According to TM, In4NAs3 (P3m1) (1.5 GPa) has a volume of 24 Å3/atom. According to SevenNet-l3i5+D3(BJ) (machine-learned potential), In6NP4As (R3) (-1% equibiaxial strain in (0001)) has a volume of 23 Å3/atom. According to rigid-ion Morse (force field), ZrGeO4 (Cmmm) (-2.25% uniaxial deformation along [100]) has a volume of 11 Å3/atom. Measurements on unstrained ZrGeO4 (I41/a) find a volume of 10.41 Å³/atom (diffraction). According to HSE06 hybrid DFT, Al4AsS3 (I4/mmm) has a volume of 17 Å3/atom. According to rSCAN, HfPdGe (F-43m) has a volume of 19 Å3/atom. At the MACE-MPA-0 (machine-learned potential) level, V4Mo3 (R-3m) shows a volume of 14 Å3/atom. According to PET-MAD-S 1.6 (machine-learned potential), InAlPAs (R3m) (-0.5% equibiaxial strain in (0001)) has a volume of 24 Å3/atom. At the HISS level, RuPdGa2 (Fm-3m) shows a volume of 14 Å3/atom. According to r2SCAN meta-GGA, SiTe2 (I-42d) (-1.6% uniaxial deformation along [001]) has a volume of 35 Å3/atom. According to HSE06 hybrid DFT, Ti2GeO (R-3m) has a volume of 13 Å3/atom. According to PET-OMat-S (machine-learned potential), LaCo2NiC (P4/mmm) has a volume of 13 Å3/atom. According to r2SCAN meta-GGA, In2Ga2Se3S (Pm) has a volume of 30 Å3/atom.